DFT (PBEsol) run on AsGa3P2 (P3m1), (11-20) surface, film thickness 3.9 Å finished: CBM depth below vacuum = 3.7 eV
DFT (PBE) run on rock-salt scandium(III) nitride (Fm-3m), (0 0 1) surface, film thickness 11.2 Å finished: electronic density of states near the Fermi level (within about 0.2 eV) = 0.014 states/eV per atom
vdW-DF run on N2TiZr (P4/mmm), (1 1 0) surface, film thickness 4.4 Å finished: electron work function = 1.9 eV
SevenNet-0 (machine-learned potential) run on Cs4F12Pb3Sn (Im-3m) finished: Debye temperature ΘD from the average sound velocity = 200.0 K
r2SCAN meta-GGA run on GaInSeTe (Ima2) finished: heat of formation = -0.5 eV atom⁻¹
vdW-DF-cx run on LiCl (P63mc), (11-20) surface, 11.8 Å film finished: ionization potential (IP) = 7.5 eV
r2SCAN meta-GGA run on rock-salt silver monobromide (Fm-3m), (0 0 1) surface, film thickness 8.8 Å finished: ionization potential (IP) = 5.7 eV; vs expt.: AgBr (Fm-3m): ionisation energy 6 eV (photoemission threshold)
DFT (PBE) run on MgPbS2 (Pmmn), (0 1 0) surface, film thickness 17.1 Å (remark: doubtful: it includes the strain energy of another functional's geometry) finished: surface energy σ = 0.1 J/m^2
AM05 run on D019 Cd3Mg, Cd-site Hg, 1/18 substitution (remark: doubtful) finished: electronic density of states near the Fermi level (within about 0.4 eV) = 0.287 states/eV per atom
DFT (PBE) run on cadmium orthosilicate (Cd2SiO4) (Pbam), (0 1 0) surface, film thickness 14.6 Å finished: mean nearest-neighbour distance = 1.940 Å, slab thickness between the outermost nuclei = 12.94 Å, shortest interatomic distance d_min = 1.751 Å
DFT (PBEsol) run on B2CoNi3 (Fmm2), (1 1 0) surface, film thickness 7.2 Å finished: mean nearest-neighbour distance = 2.019 Å, slab thickness between the outermost nuclei = 6.326 Å, shortest interatomic distance d_min = 1.972 Å
r2SCAN meta-GGA run on HoBi (Fm-3m) finished: electronic density of states near the Fermi level (within about 0.2 eV) = 0.652 states/eV per atom, Fermi velocity averaged over the Fermi surface = 1.112 10⁵ m/s, spin polarization near the Fermi level = -74.92 %, largest single-site spin moment (m_max) = 3.796 μ_B; vs expt.: ordered moment 10.3 μB (for Ho, give or take 0.6, at a low temperature, by neutron diffraction, on a single crystal)
DFT (PBEsol) run on AlGaPSb (P3m1), (11-20) surface, film thickness 6.1 Å finished: surface energy σ = 0.5 J/m^2
DFT (PBEsol) run on GeTiY (P4/nmm) finished: electronic density of states near the Fermi level (within about 0.2 eV) = 1.062 states/eV per atom
PET-OMAD-S+D3(BJ) (machine-learned potential) run on Bi4Sb2Te9 (C2/m), 2D sheet, thickness 1 layer finished: energy of cleavage = 0.7 J/m^2
MACE-MPA-0 (machine-learned potential) run on Hf2TiCN2 (Imm2), (010) surface, 9.0 Å film finished: surface energy σ = 1.6 J/m^2